DFT results

Q: What does r2SCAN meta-GGA give for YReFe2B2 (R-3m, rhombohedral)?
A: The V/N is 12.4 Å³/atom.

Task: estimate the HSEsol result for Cs2AgRhCl6 (Fm-3m, cubic).
Answer: V/N 25.5 Å³/atom

Q: What does r2SCAN+rVV10 give for LaBiSnS5 (I4/mmm, tetragonal)?
A: The V/N is 23.6 Å³/atom.

Q: What does r2SCAN meta-GGA give for V7Ni (Pm-3, cubic)?
A: The V/N is 13.0 Å³/atom.

Task: estimate the r2SCAN+U result for TiV2O5 (P-1, triclinic).
Answer: V/N 10.4 Å³/atom

Task: estimate the r2SCAN meta-GGA result for W2CrCu3 (P63/mmc, hexagonal).
Answer: V/N 12.9 Å³/atom

Task: estimate the r2SCAN+U result for KSrTiRuO6 (F-43m).
Answer: V/N 11.9 Å³/atom

Task: estimate the r2SCAN meta-GGA result for LaMnGa (P4/nmm, tetragonal).
Answer: V/N 23.6 Å³/atom

Task: estimate the r2SCAN+rVV10 result for MgTi3Se6 (P21/m, monoclinic).
Answer: V/N 21.3 Å³/atom

Q: What does r2SCAN+rVV10 give for BiSeO2 (P1, triclinic)?
A: The V/N is 18.1 Å³/atom.

Task: estimate the r2SCAN meta-GGA result for Zn2SiO4 (zinc orthosilicate) (Pnma, orthorhombic).
Answer: V/N 10.5 Å³/atom
In the lab, Zn2SiO4 (R-3) shows a volume of 12.46 Å³/atom (diffraction).

Task: estimate the r2SCAN meta-GGA result for Ru3Ge2 (P21/m, monoclinic).
Answer: V/N 13.7 Å³/atom

Task: estimate the r2SCAN+U result for Sc2O3 (R-3c) (no spin).
Answer: V/N 11.7 Å³/atom
As measured, Sc2O3 (Ia-3) has a volume of 11.92 Å³/atom (diffraction).

Q: What does r2SCAN+rVV10 give for YCuNiS4 (Pnma, orthorhombic)?
A: The V/N is 19.1 Å³/atom.

Q: What does r2SCAN meta-GGA give for Sc2Mg3Co3 (P-3m1, trigonal)?
A: The V/N is 17.3 Å³/atom.

Task: estimate the r2SCAN meta-GGA result for Mg2MnRuN4 (P1).
Answer: V/N 9.4 Å³/atom